When MgNa₂H₄Se₂O₁₀ (P1̄) is calculated with DFT-HSE06, the calculated maximum gap around the Fermi energy is 5.970 eV and the calculated gap between the highest occupied and lowest unoccupied levels is 5.970 eV. We ran HSE12s+SOC on chalcopyrite ZnSnP2 (I-42d) and found that its calculated maximum gap around the Fermi energy is 1.750 eV and its calculated gap between the highest occupied and lowest unoccupied levels is 1.750 eV. In the lab, ZnSnP2 (I-42d) shows a band gap of 1.45 eV (chalcopyrite, 300 K, direct, undoped). When GaInN₂ (P4̄m2) is calculated with PBE0-1/3, the calculated maximum gap around the Fermi energy is 2.749 eV and the calculated gap between the highest occupied and lowest unoccupied levels is 2.749 eV. Experimentally, In0.5Ga0.5N (alloy, wurtzite, P63mc) has a band gap of 1.75 eV (film, 295 K, optical absorption). When a sulfur atom occupying an oxygen lattice site in AgBO₂ (silver metaborate) (I4̄2d) (1 out of 16) is calculated with DFT-HSE06, the calculated maximum gap around the Fermi energy is 2.164 eV and the calculated gap between the highest occupied and lowest unoccupied levels is 2.164 eV. We ran GW (G0W0@r²SCAN) on Ga₃In₃P₄As₂ (Pmm2) and found that its calculated maximum gap around the Fermi energy is 1.305 eV and its calculated gap between the highest occupied and lowest unoccupied levels is 1.305 eV. When hexagonal LaH₃O₃ (P6₃/m) is calculated with DFT-HSE06, the calculated maximum gap around the Fermi energy is 5.367 eV and the calculated gap between the highest occupied and lowest unoccupied levels is 5.367 eV. We ran HSE12s on cotunnite-type calcium difluoride and found that its calculated maximum gap around the Fermi energy is 10.39 eV and its calculated gap between the highest occupied and lowest unoccupied levels is 10.39 eV. When CaF2 (Fm-3m) is measured, the band gap is 12.0 eV (approximate value). When a selenium atom occupying an oxygen lattice site (4-fold site) in MoLa₂O₆ (I4₁/acd) (1 out of 24) is calculated with B3PW91, the calculated maximum gap around the Fermi energy is 2.962 eV and the calculated gap between the highest occupied and lowest unoccupied levels is 2.962 eV. Measurements on MoLa2O6 (I41/acd) find an optical gap of 3.65 eV (at an unstated temperature, by reflection spectroscopy, on a powder). When a neutral boron-on-gallium antisite in AlGaBP₃ (P3m1) (54 atoms/cell) is calculated with DFT-HSE06, the calculated maximum gap around the Fermi energy is 1.685 eV and the calculated gap between the highest occupied and lowest unoccupied levels is 1.685 eV. When a neutral Hg vacancy in BeCdHgTe3 (Cm) (36-atom cell) is calculated with DFT-r2SCAN, the calculated maximum gap around the Fermi energy is 1.169 eV and the calculated gap between the highest occupied and lowest unoccupied levels is 0.000 eV. We ran r²SCAN+D3(BJ) on SiSSe (Cmmm) and found that its calculated maximum gap around the Fermi energy is 2.447 eV and its calculated gap between the highest occupied and lowest unoccupied levels is 2.447 eV. We ran DFT (LDA) on chalcopyrite copper gallium ditelluride and found that its calculated maximum gap around the Fermi energy is 0.254 eV and its calculated gap between the highest occupied and lowest unoccupied levels is 0.254 eV. Experimentally, it has a band gap of 1.24 eV (300 K, p-type). When TiV2MoO6 (R3) is calculated with DFT-HSE06 (remark: doubtful), the calculated maximum gap around the Fermi energy is 1.098 eV, the calculated gap between the highest occupied and lowest unoccupied levels is 1.098 eV and the maximum atom-resolved spin moment is 2.250 Bohr magnetons. We ran PBEsol0 on a phosphorus atom occupying a copper lattice site in delafossite CuLaO₂ (R3̄m) (1 out of 8) and found that its calculated maximum gap around the Fermi energy is 2.800 eV and its calculated gap between the highest occupied and lowest unoccupied levels is 2.800 eV. When NaLiTe (P-62m) is calculated with AK13, the calculated maximum gap around the Fermi energy is 4.385 eV and the calculated gap between the highest occupied and lowest unoccupied levels is 4.385 eV. We ran DD-RSH-CAM on MoSeTe (P63mc) and found that its calculated maximum gap around the Fermi energy is 1.105 eV and its calculated gap between the highest occupied and lowest unoccupied levels is 1.105 eV.